- tetragonal ZnPbCdMgSe4 (space group I-4): r²SCAN mean atomic volume 28.8 Å^3/atom
- orthorhombic MoWTaSi6 (space group Fmm2): PET-MAD-S 1.6 (machine-learned potential) mean atomic volume 13.6 Å^3/atom
- orthorhombic ZnHg4S2Se3 (space group Imm2): Stillinger-Weber (force field) mean atomic volume 25.8 Å^3/atom
- hexagonal ZrBaAs2 (space group P63/mmc): HSE06 mean atomic volume 26.5 Å^3/atom
- SnHfO3 (space group R3m), -4.5% biaxial strain in the (0001) plane: LAK mean atomic volume 13.9 Å^3/atom
- tetragonal Ta2HfO4 (space group I41/amd): r2SCAN+D3(BJ) mean atomic volume 10.9 Å^3/atom
- tetragonal MoKCs2Br4F2 (space group I4/mmm): HSEsol mean atomic volume 30.4 Å^3/atom
- tetragonal Cd2GeSiP4 (space group I-4): HSE06 mean atomic volume 21.9 Å^3/atom
- rhombohedral Ni3Ba (space group R-3m), under uniaxial strain of +2% in the [0001] direction: r²SCAN mean atomic volume 19.5 Å^3/atom
- orthorhombic GaInB2N4 (space group Amm2), under uniaxial strain of +3.6% in the [010] direction: PBEsol mean atomic volume 9.4 Å^3/atom
- tetragonal InSc8 (space group I4/mmm): PBEsol mean atomic volume 23.2 Å^3/atom
- tetragonal AlB2N3 (space group I-4m2), (001) plane strained biaxially by -0.5%: PBEsol mean atomic volume 7.2 Å^3/atom
- tetragonal CuScTe2 (space group P-421m): PBEsol mean atomic volume 23.8 Å^3/atom
- trigonal AlAsSiSe (space group P3m1): rev-vdW-DF2 mean atomic volume 24.2 Å^3/atom
- tetragonal Al2AgZr (space group P4/mmm): SCAN+rVV10 mean atomic volume 17.3 Å^3/atom
- trigonal Te (space group P3121): HSE06 mean atomic volume 36.2 Å^3/atom [measured: volume 33.94 Å³/atom (diffraction)]
- monoclinic Ga2SrBa2AsP3 (space group Cm): HSE06 mean atomic volume 26.8 Å^3/atom
- cubic La4Se3O (space group Pm-3m): r²SCAN mean atomic volume 26.1 Å^3/atom
- triclinic Sr2Si3GeO10 (space group P-1): MACE-MPA-0 (machine-learned potential) mean atomic volume 11.4 Å^3/atom
- Cu7Ge (space group Fm-3m): GFN1-xTB (tight binding) mean atomic volume 14.3 Å^3/atom
- tetragonal B3N2P (space group I-4m2), under uniaxial strain of -2.4% in the [110] direction: GFN1-xTB (tight binding) mean atomic volume 7.7 Å^3/atom
- beta-MoGe2 (space group I4/mmm): rVV10 mean atomic volume 16.0 Å^3/atom [measured: MoGe2 (Pnma): volume 15.65 Å³/atom (diffraction)]
- BeZn2S3 (space group P3m1): SevenNet-l3i5 (machine-learned potential) mean atomic volume 18.3 Å^3/atom
- monoclinic NiAg4 (space group C2/m): r²SCAN (remark: doubtful) mean atomic volume 15.9 Å^3/atom